Calculated properties

V$_6$N [P$\bar{3}$1m] | MACE-MPA-0 (machine-learned potential) | atomic volume: 12.5 Å³ per atom
niobium tetrafluoride [I4/mmm], +1% uniaxial strain parallel to [100] | vdW-DF-cx | atomic volume: 13.7 Å³ per atom
B2 CoGa [Pm-3m] | PET-OMAD-S (machine-learned potential) (remark: without LO-TO splitting) | highest Γ-point phonon frequency: 237 cm^-1
LaAg$_4$Zn [Cmmm] | DFT-PBEsol | DOS near E$_F$ (about ±0.2 eV): 0.619 states/eV per atom | Hill shear modulus: 31.33 GPa | Young's modulus (Voigt–Reuss–Hill average): 84.36 GPa | ν$_{VRH}$: 0.346 | speed of sound (longitudinal, polycrystalline): 3.877 km s⁻¹ | transverse wave speed c$_T$ in a polycrystalline solid: 1.880 km s⁻¹
Ba2PdAuP2 [P-6m2] | DFT-HSE06 | frequency of the lowest Γ-point optical mode (negative values denote imaginary frequencies): 59.50 cm^-1
YVOSe$_2$ [C2/m] | DFT-r2SCAN | atomic volume: 18.0 Å³ per atom
cesium hexafluorotitanate [P$\bar{3}$m1] | MN15-L | calculated E$_g$: 6.19 eV
BaAgIn$_2$ [R3m] | PET-OMAD-S (machine-learned potential) | stiffness matrix element C44: 17.83 GPa | ν$_{VRH}$: 0.279 | speed of sound (longitudinal, polycrystalline): 3.087 km s⁻¹ | transverse wave speed c$_T$ in a polycrystalline solid: 1.710 km s⁻¹ | Debye temperature from elastic constants: 182.8 K
Cu$_2$IrGa [P4/mmm] | DFT-PBEsol | frequency of the lowest Γ-point optical mode (negative values denote imaginary frequencies): 133.4 cm^-1
Sr$_2$Pd [Fm$\bar{3}$m] | DFT-r2SCAN | Hill shear modulus: 11.16 GPa | Young's modulus (Voigt–Reuss–Hill average): 29.73 GPa | stiffness matrix element C11: 72.86 GPa | stiffness matrix element C12: 7.74 GPa | stiffness matrix element C44: 4.37 GPa | ν$_{VRH}$: 0.332
ReRh$_2$ [Cmcm], (010) in-plane biaxial strain of +2%, no out-of-plane cell relaxation | DFT-PBEsol | DOS near E$_F$ (about ±0.2 eV): 0.673 states/eV per atom | strain energy per atom: 26.65 meV per atom | average in-plane stress (σ$_{xx}$ + σ$_{yy}$)/2 (tensile > 0): 14.69 GPa
CSi$_2$ [I$\bar{4}$m2] | DFT (LDA) | atomic volume: 12.6 Å³ per atom
Pb$_2$ZnSe$_3$ [Cc] | DFT-PBEsol | electron band mass: 0.85 m0
Ga3Al2Sb5 [C2] | TASK | calculated E$_g$: 1.47 eV [experimental value: Al0.4Ga0.6Sb (alloy, F-43m): band gap = 1.16 eV (300 K, cast ingot, p-type 8.6e17 to 2.8e18 cm-3, optical)]
SnHf2SiO8 [C2/m] | MS-PBEl | calculated minimum direct band gap: 2.384 eV
LiHfRhSi [F$\bar{4}$3m] | PET-OMAD-S (machine-learned potential) | speed of sound (longitudinal, polycrystalline): 5.053 km s⁻¹ | transverse wave speed c$_T$ in a polycrystalline solid: 2.592 km s⁻¹ | Debye temperature from elastic constants: 356.5 K
HfRu2TiO8 [Cmmm] | DFT-PBEsol | E$_f$: -2.16 eV atom⁻¹
Ti$_3$W [Cmcm] | DFT-HSE06 (remark: doubtful: it relaxed to a cell whose proportions differ from the given one's by over 8%) | atomic volume: 16.6 Å³ per atom
tetragonal copper(I) tetraiodomercurate(II) | DFT-HSE06 | atomic volume: 34.4 Å³ per atom [experimental value: volume = 32.45 Å³/atom (diffraction)]
AgInP$_2$Se$_5$S [P1] | DFT (LDA) | electron band mass: 0.17 m0
Cu$_3$AsSe$_4$ [I$\bar{4}$2m], shear strain of +4.5% between the [110] and [001] directions | MS-B86bl | calculated E$_g$: 0.00 eV [experimental value: unstrained Cu3AsSe4 (I-42m): band gap = 0.88 eV (298 K)]
Ba$_2$Cu$_3$AgO$_4$ [C2/m], -1% uniaxial strain parallel to [010] | DFT-PBEsol | strain energy per atom: 0.432 meV per atom | uniaxial tensile stress (negative in compression): -0.845 GPa
RuSbAs [Pmn21], on the lattice of NiSbAs | DFT-HSE06 | DOS near E$_F$ (about ±0.2 eV): 0.543 states/eV per atom
sinoite (disilicon dinitride oxide), -0.5% uniaxial strain parallel to [001] | DFT-PBEsol (remark: without LO-TO splitting) | highest Γ-point phonon frequency: 1059 cm^-1